PBEsol+D3(BJ) gives NaLiSiH6 [No. 216] (remark: without LO-TO splitting) a maximum zone-center phonon frequency (no LO-TO splitting) of 1978 1/cm. DFT-PBE gives Sc3In2Al3N8 [No. 8] a smallest first-neighbour distance of indium of 2.241 Å and a longest In bond length in the first coordination shell of 2.360 Å. DFT-PBEsol gives B2 MgPd an average DOS within approximately ±0.2 eV of the Fermi level of 0.428 states/eV per atom. DFT-HSE06 gives RbKH4N2 [No. 6] a calculated smallest direct gap of 3.737 eV. GFN1-xTB (tight binding) gives a sheet of TiSe2 (+2% biaxial strain in its plane) a total energy per atom referenced to zero strain of 3.344 meV per atom and an average in-plane stress σ_2D (+ tensile, − compressive) of 0.773 N/m. GFN1-xTB (tight binding) gives wurtzite InP a volume per atom of 27 Å³/atom. Measurements on InP (F-43m) find a volume of 25.27 Å³/atom (diffraction). rigid-ion Morse (force field) predicts that Fe2O3 [No. 167] (-3% strain along the [0001] axis, no transverse cell relaxation) has a total energy per atom referenced to zero strain of 9.465 meV per atom and a uniaxial normal stress (compression negative) of -10.78 GPa. rev-vdW-DF2 predicts that SnGeSe2 [No. 31] has a volume per atom of 25 Å³/atom. DFT (LDA) gives patronite VS4 a formation enthalpy of -0.8 eV atom⁻¹. DFT-PBE gives NbGaP [No. 189] an average DOS within approximately ±0.2 eV of the Fermi level of 0.498 states/eV per atom. PET-OMAD-S (machine-learned potential) predicts that CsAu [No. 221] (remark: without LO-TO splitting) has a maximum zone-center phonon frequency (no LO-TO splitting) of 60 1/cm. DFT-PBE gives PtCoNiSi6 [P3m1] (at 4.5 GPa) an average DOS within approximately ±0.2 eV of the Fermi level of 0.184 states/eV per atom.